First-principles data

Task: estimate the DFT (PBEsol) result for GaAl₃S₂Se₄ in No. 8.
Answer: volume 26.9 Å³/atom

Task: estimate the DFT (PBEsol) result for BaCu2HfS4 in I222 (+1.2% uniaxial strain along [100]).
Answer: volume 22.8 Å³/atom

Q: What does DFT (r2SCAN) give for Zr₃C₂ in No. 164 (under biaxial strain of +1.5% in the (11-20) plane)?
A: The density of states within about 0.2 eV of the Fermi level is 0.509 states/eV per atom, the energy relative to the unstrained cell is 6.515 meV/atom and the mean in-plane stress, positive in tension is 4.336 GPa.

Q: What does DD-PBE0 give for α-quartz silica in No. 154 (under biaxial strain of +2% in the (0001) plane)?
A: The computed smallest direct gap is 10.62 eV.
When unstrained SiO2 (P42/mnm) is measured, the optical gap is 8.75 eV (single crystal, 290 K, optical absorption threshold).

Task: estimate the rVV10 result for Pb₂GeO₄ (lead orthogermanate) in No. 1.
Answer: bulk modulus 33 GPa

Q: What does DFT (r2SCAN) give for Zn₂La₂AsSbO₂ in No. 99?
A: The mean electron mass is 0.20 m_e.

Q: What does DFT (PBEsol) give for Zn₄CuIrSi₂ in No. 187?
A: The density of states within about 0.2 eV of the Fermi level is 0.286 states/eV per atom, the shear modulus (Hill average) is 37.31 GPa, the Young's modulus (Hill average) is 102.7 GPa, the elastic constant C11 is 222.1 GPa, the elastic constant C12 is 171.0 GPa and the elastic constant C13 is 58.38 GPa.

Q: What does SevenNet-l3i5 (machine-learned potential) give for TiSrSi₂O₇ in No. 63 (+1.5% uniaxial strain parallel to [001])?
A: The energy relative to the unstrained cell is 2.060 meV/atom and the uniaxial stress, positive in tension is 3.408 GPa.